Simulation summary

Compound & Symmetry & System & Method & V/N [A^3/atom] & experiment \\
\hline
BaLa2O4 & Cmcm & +1.5% uniaxial strain along [100] & PBEsol & 18 & - \\
Ni6Cu2SnPb11 & Pm & - & HSE06 & 21 & - \\
CaSe2 & C2/c & - & PBEsol & 25 & - \\
Hf4N2O5 & I4cm & - & PBEsol & 12 & - \\
cubic MgVRh2 & Fm-3m, no. 225 & - & BLYP & 15 & - \\
Hf6CN2 & P-31m & -1.5% biaxial strain in the (10-10) plane & r2SCAN & 15 & - \\
tetragonal zinc tin antimonide & I-42d, no. 122 & +0.8% uniaxial strain along [110] & HSE06 & 32 & - \\
monoclinic MoTa2Nb4 & C2/m, no. 12 & at 3 GPa & PET-MAD-S 1.6 (machine-learned potential) & 17 & - \\
rhombohedral TlInMnSnI6 & R3, no. 146 & - & r2SCAN & 41 & - \\
orthorhombic ordered Si0.5Ge0.375Sn0.125 & Amm2, no. 38 & at 4 GPa & HSE06 & 22 & - \\
monoclinic Ca4GeTe2S3 & C2, no. 5 & -1.6% uniaxial strain along [100] & SevenNet-l3i5 (machine-learned potential) & 27 & - \\
monoclinic ZrTa5B6 & C2/m, no. 12 & -1% biaxial strain in the (001) plane & PET-MAD-S 1.6 (machine-learned potential) & 12 & - \\
AgGa2PSe2 & I-4m2 & +1% biaxial strain in the (001) plane & MACE-MPA-0 (machine-learned potential) & 24 & - \\
Ge3Sn2Se5 & I4/mmm & - & r2SCAN & 25 & - \\
triclinic C22H19NOSe & P1, no. 1 & at 3 GPa & HSE06+D3(BJ) & 9 & C22H19NOSe (P1) at ambient pressure: volume 10.32 Å³/atom (100 K, diffraction) \\
rhombohedral BeHg2ZnTe4 & R3m, no. 160 & - & HSE06 & 30 & - \\
rhombohedral Ga5Al2As5Sb2 & R3m, no. 160 & +4.5% uniaxial strain along [0001] & PET-OMAD-S+D3(BJ) (machine-learned potential) & 24 & - \\
monoclinic Mo3ReSe4Te4 & Pm, no. 6 & +0.5% uniaxial strain along [010] & rev-vdW-DF2 & 23 & - \\
tetragonal Mg6SnAl & P4/mmm, no. 123 & - & HSEsol & 21 & - \\
monoclinic C4H7BrINS2 & Cc, no. 9 & at 3 GPa & PET-OMAD-S+D3(BJ) (machine-learned potential) & 11 & C4H7BrINS2 (Cc) at ambient pressure: volume 14.56 Å³/atom (293 K, diffraction) \\
cubic Sr3ZnO4 & Pm-3m, no. 221 & - & MACE-MPA-0 (machine-learned potential) & 16 & - \\
monoclinic MnPSe4 & C2/m, no. 12 & - & r²SCAN+rVV10 & 21 & - \\
monoclinic Na2ScTiO4 & P2/m, no. 10 & +1.6% biaxial strain in the (001) plane & r2SCAN & 11 & - \\
orthorhombic Sr2TaNO3 & Immm, no. 71 & at 6 GPa & PET-MAD-S 1.6 (machine-learned potential) & 14 & - \\
half-Heusler TiNiGe & F-43m, no. 216 & +0.8% uniaxial strain along [111] & HSEsol & 14 & - \\
Sb2O2Se & Immm & at 1.5 GPa & r2SCAN & 20 & - \\
monoclinic Cu2ZnGeTe3Se & Cm, no. 8 & Cm order with 50% unlike pairs & r2SCAN & 26 & - \\
trigonal Ca2PbCl6 & P-31m, no. 162 & P-31m order with 67% unlike pairs & r²SCAN+D3(BJ) & 29 & - \\
trigonal CoAuCu3In & P3m1, no. 156 & - & HSEsol & 14 & - \\
cubic Sc3Sn & Pm-3m, no. 221 & - & r2SCAN & 23 & - \\
Ti2CGe MAX phase & P63/mmc & - & PET-OMat-S (machine-learned potential) & 13 & - \\
GaAlBP3 & Imm2 & - & MACE-MPA-0 (machine-learned potential) & 17 & - \\